Within HSE06, a (101)-oriented surface of alpha-cristobalite germania (P4_12_12) (8.2 Å thick film) is found to have a computed electronic band gap of 5.29 eV. In the lab, bulk GeO2 (rutile, P42/mnm) shows a band gap of 4.68 eV (10 K, optical absorption). Ir incorporated on the Pd sublattice in Pd2In3 (P-3m1) (sublattice concentration 1/12) was studied in HISS, where its density of states N(E) averaged over approximately E_F ± 0.4 eV equals 0.264 states/eV per atom. Au6Cu5 (Immm) was studied in r²SCAN+SOC (remark: doubtful: it includes the strain energy of another functional's geometry), where its formation energy equals -0.03 eV atom⁻¹. A neutral Ta antisite on the W site in TaWRu6 (P4/mmm) (supercell of 32 atoms) was studied in HSE06, where its density of states N(E) averaged over approximately E_F ± 0.4 eV equals 0.827 states/eV per atom. Within r²SCAN+SOC, a (11-20)-oriented surface of RuRh2Pd (R-3m) (6.7 Å thick film) is found to have an E_vac − E_F of 4.48 eV. A (100)-oriented surface of Pt2CuZn (I4/mmm) (5.9 Å thick film) was studied in PBEsol, where its E_vac − E_F equals 5.18 eV. BaBiS2F (P4/nmm) was studied in r²SCAN+SOC, where its effective mass of electrons equals 0.18 m0. Within HISS, the (001) surface of Mn3Si (Pmmn) (4.2 Å film) is found to have a computed electronic band gap of 0.00 eV. When bulk Mn3Si (Fm-3m) is measured, the band gap is 0 eV (metallic, no gap).